Computed values

crystal	symmetry	case	theory	remark	result	experiment
cubic Na3TeF	Pm-3m	+0.5% isotropic strain within the (001) plane	DSH	-	calculated minimum direct energy gap 4.141 eV	-
orthorhombic ordered MgSe0.125Te0.875	Pmm2	-	DFT (PBEsol)	-	electron effective mass m* 0.19 m_0	-
orthorhombic Mg2VO3	Immm	-	DFT (PBEsol)	-	directionally averaged hole effective mass (harmonic mean) 1.980 m_0; maximum local spin moment 2.299 Bohr magnetons	-
monoclinic C2H6Cd	P21/c	external pressure of 2 GPa	HSE06+D3(BJ)	without LO-TO splitting	highest optical phonon frequency at Γ 3187 cm^-1	-
orthorhombic Ag6O2ClBr	Cmmm	-	WC	-	minimum optical phonon frequency ω_min at the Γ point (imaginary modes negative) -54.49 cm^-1	-
Ba2Lu2O5	P4/mmm	at 20 GPa	DFT (PBEsol)	-	C33 178.4 GPa; C44 41.53 GPa; Poisson's ratio (Voigt–Reuss–Hill average) 0.363; speed of sound (longitudinal, polycrystalline) 5.253 km s⁻¹; transverse sound velocity vt of the polycrystalline aggregate 2.438 km s⁻¹; Debye temperature from elastic wave velocities 335.3 K	-
trigonal CsKTeSe	P3m1	uniaxially strained by +2.4% along [11-20], zero transverse strain	DFT (PBEsol)	-	electron effective mass m* 0.29 m_0	-
tetragonal VCo4Ga3	I4/mmm	-	PET-OMat-S (machine-learned potential)	without LO-TO splitting	highest optical phonon frequency at Γ 281 cm^-1	-
monoclinic C6N4	P21/c	+0.8% isotropic strain within the (010) plane	rev-vdW-DF2	-	electron effective mass m* 1.48 m_0	-
tetragonal CaCrRh2	P4/mmm	external pressure of 9 GPa	r2SCAN meta-GGA	-	volume per atom 15.4 Å³ per atom	-
triclinic C10H16N2O2	P-1	external pressure of 1 GPa	HSE06+D3	-	volume per atom 7.6 Å³ per atom	C10H16N2O2 (P-1) at ambient pressure: volume 8.25 Å³/atom (150 K, diffraction)
monoclinic MoReS2Te2	Cm	-	rVV10	-	bulk modulus B0 48 GPa	-
SrGa4Ge3	P4/mmm	-	r2SCAN meta-GGA	-	formation enthalpy -0.09 eV/atom	-
wurtzite MnS	-	all spins aligned parallel	BLYP	-	maximum local spin moment 4.654 Bohr magnetons	MnS (wurtzite, P63mc): ordered moment 5 μB (for Mn)
rhombohedral Hf2BiN	R3m	-	PET-OMAD-S (machine-learned potential)	-	G_VRH 45.01 GPa; VRH Young's modulus 121.3 GPa; C11 183.8 GPa; C12 86.55 GPa; C13 115.5 GPa; C33 196.8 GPa	-
orthorhombic V4CoNi3Si4	Pmm2	external pressure of 8 GPa	r2SCAN meta-GGA	-	lattice parameter a 3.754 Å; lattice parameter b 3.758 Å; c-axis lattice parameter 10.93 Å; D_calc 5.933 g cm⁻³; ⟨dNN⟩ 2.281 Å; minimum first-shell distance around V 2.262 Å	-